{"formula": "Ba2C3", "sg": "Pnnm", "xc": "PBEsol", "remark": "without LO-TO splitting", "top zone-centre optical mode [cm^-1]": 1676}
{"formula": "trigonal ordered Mg0.5Hg0.5S0.75Se0.25", "sg": "P3m1, #156", "xc": "PBEsol", "remark": "without LO-TO splitting", "top zone-centre optical mode [cm^-1]": 349}
{"formula": "orthorhombic Ga2 N1 Sb1", "sg": "Pmc21, #26", "case": "-2.4% uniaxial strain along [100]", "xc": "PET-OMat-S (machine-learned potential)", "remark": "without LO-TO splitting", "top zone-centre optical mode [cm^-1]": 489}
{"formula": "BiSbTe2Cl2", "sg": "Pm", "xc": "HSE06+D3", "remark": "without LO-TO splitting", "top zone-centre optical mode [cm^-1]": 195}
{"formula": "orthorhombic ordered Rb0.5K0.5NaSe0.5S0.5", "sg": "Imm2, #44", "xc": "PBEsol", "remark": "without LO-TO splitting", "top zone-centre optical mode [cm^-1]": 226}
{"formula": "tetragonal Ag1 In2 Na1 S4", "sg": "I-4, #82", "xc": "PBEsol", "remark": "without LO-TO splitting", "top zone-centre optical mode [cm^-1]": 318}
{"formula": "CH4", "sg": "C2/c", "case": "at 8 GPa", "xc": "rVV10", "remark": "without LO-TO splitting", "top zone-centre optical mode [cm^-1]": 3168}
{"formula": "trigonal Al2 Ba3 Mo1 O9", "sg": "P-3m1, #164", "xc": "PBEsol", "remark": "without LO-TO splitting", "top zone-centre optical mode [cm^-1]": 740}
{"formula": "AlB2-type HfB2", "sg": "P6/mmm", "case": "+0.75% biaxial strain in the (10-10) plane", "xc": "PBEsol", "remark": "without LO-TO splitting", "top zone-centre optical mode [cm^-1]": 830}
{"formula": "orthorhombic ordered FrMnBr0.5Cl2.5", "sg": "Amm2, #38", "case": "+1.6% uniaxial strain along [100]", "xc": "HSE06", "remark": "not the ground state; without LO-TO splitting", "top zone-centre optical mode [cm^-1]": 261}
{"formula": "cubic Ga1 Ir1 Mg1 Ti1", "sg": "F-43m, #216", "xc": "PET-OMAD-S (machine-learned potential)", "remark": "without LO-TO splitting", "top zone-centre optical mode [cm^-1]": 332}
{"formula": "trigonal Ge2 Se5 Sn4 Te1", "sg": "P3m1, #156", "xc": "SevenNet-l3i5 (machine-learned potential)", "remark": "without LO-TO splitting", "top zone-centre optical mode [cm^-1]": 176}
{"formula": "tetragonal Ag1 Pd1 Y2", "sg": "P4/mmm, #123", "case": "-2% biaxial strain in the (110) plane", "xc": "optPBE-vdW", "remark": "without LO-TO splitting", "top zone-centre optical mode [cm^-1]": 174}
{"formula": "Pb2CdSe2Te", "sg": "P3m1", "xc": "BEEF-vdW", "remark": "without LO-TO splitting", "top zone-centre optical mode [cm^-1]": 139}
{"formula": "ThCr2Si2-type SrCo2Si2", "sg": "I4/mmm", "case": "+1% biaxial strain in the (001) plane", "xc": "HSE12", "remark": "without LO-TO splitting", "top zone-centre optical mode [cm^-1]": 401}
{"formula": "tetragonal ordered Cd0.5Zn0.5SnAs2", "sg": "I-4, #82", "case": "at 3 GPa", "xc": "PBEsol", "remark": "without LO-TO splitting", "top zone-centre optical mode [cm^-1]": 246}
{"formula": "monoclinic ordered Cd0.4Zn0.6O", "sg": "Cm, #8", "case": "+2.4% uniaxial strain along [100], other dimensions held", "xc": "PBEsol", "remark": "without LO-TO splitting", "top zone-centre optical mode [cm^-1]": 508}
{"formula": "FeB-type HfSi", "sg": "Pnma", "case": "+1.5% biaxial strain in the (100) plane, other dimensions held", "xc": "r²SCAN", "remark": "without LO-TO splitting", "top zone-centre optical mode [cm^-1]": 384}
{"formula": "rhombohedral Cl3 Cs1", "sg": "R-3m, #166", "xc": "PBEsol", "remark": "without LO-TO splitting", "top zone-centre optical mode [cm^-1]": 271}
{"formula": "tetragonal ordered Sn0.5Ge0.5N", "sg": "I-42d, #122", "xc": "PET-MAD-S 1.6 (machine-learned potential)", "remark": "without LO-TO splitting", "top zone-centre optical mode [cm^-1]": 806}
{"formula": "tetragonal Ga1 Mo1 Ni1", "sg": "I4mm, #107", "xc": "r²SCAN", "remark": "without LO-TO splitting", "top zone-centre optical mode [cm^-1]": 243}
{"formula": "Se", "sg": "Cmcm", "xc": "rVV10", "remark": "without LO-TO splitting", "top zone-centre optical mode [cm^-1]": 353, "experiment": "Se (trigonal, P3121): highest zone-centre phonon 233 cm⁻¹ (vibrational spectroscopy)"}
{"formula": "tetragonal Mg1 O2 Sn1", "sg": "I4mm, #107", "xc": "LDA", "remark": "without LO-TO splitting", "top zone-centre optical mode [cm^-1]": 592}
{"formula": "trigonal As2 Se3", "sg": "P-3m1, #164", "xc": "rVV10", "remark": "without LO-TO splitting", "top zone-centre optical mode [cm^-1]": 234}